Computed values

At the r²SCAN+rVV10 level, AgAsS2 (P-1) shows a volume per atom of 21.8 A^3/atom. Experimentally, AgAsS2 (R-3) has a volume of 21.44 Å³/atom (diffraction).

According to r²SCAN+rVV10, NaInSe2 (I4_1/amd) has a total magnetic moment per atom of 0.00 μB per atom.

According to r²SCAN+rVV10, the (01-12) surface of NaYZn2S4 (P-3m1) has a surface energy per unit area of 0.60 J m-2.

At the DFT (r2SCAN) level, LiNiAu6 (Fm-3m) shows a heat of formation of -0.13 eV/atom.

According to DFT (r2SCAN), Sr2NdSbO6 (P2_1/c) has a compression modulus of 136 GPa.

At the DFT (r2SCAN) level, a FeSi-type ruthenium monosilicide(100) slab shows a r2SCAN molecular adsorption energy of CH4 of -0.27 eV.

At the hybrid DFT (HSE06) level, antimony(III) oxide (Pnma) shows a calculated band gap of 4.13 eV. Experimentally, Sb2O3 (senarmontite, Fd-3m) has a band gap of 4.2 eV.

According to r²SCAN+rVV10, Mg4Se3Br2 (Fdd2) has a calculated band gap of 2.96 eV.

At the G0W0 from r²SCAN (with r²SCAN's spin-orbit coupling added) level, ScIn2GaO6 (Pna2_1) shows a minimum vertical band gap from one-shot GW with spin-orbit coupling of 4.20 eV and a calculated difference between the direct and fundamental band gaps (G0W0+SOC) of 0.03 eV.

According to DFT (r2SCAN), a Ba4CaZnSe2O12(10-17) slab (R-3m) (remark: may be polar) has a surface energy per unit area of 0.88 J m-2.

According to DFT (r2SCAN), BaSi4O9 (C2/m) has a total magnetic moment per atom of 0.00 μB per atom.

According to r²SCAN+rVV10, barium thiosilicate (Pnma) has a compression modulus of 42 GPa.

According to DFT (r2SCAN), an OsSbP(010) slab (P2_1/c) has a surface energy per unit area of 1.50 J m-2.

At the r²SCAN0 level, PbSc7In7GeF48 (P1) shows a total magnetic moment per atom of 0.00 μB per atom.

According to r²SCAN+rVV10, Rb2Te3 (Cmc2_1) (elements: metals) has an E_form of the lowest-energy stoichiometric antisite pair of 1.44 eV.

At the DFT (r2SCAN) level, Ru3GaGe2 (P-3m1) shows a crystal density of 10.61 g/cm^3, an energy relative to the most stable decomposition products of 4 meV/atom, an E_coh per atom of 5.20 eV/atom and a DOS(EF) of 0.26 per eV per atom.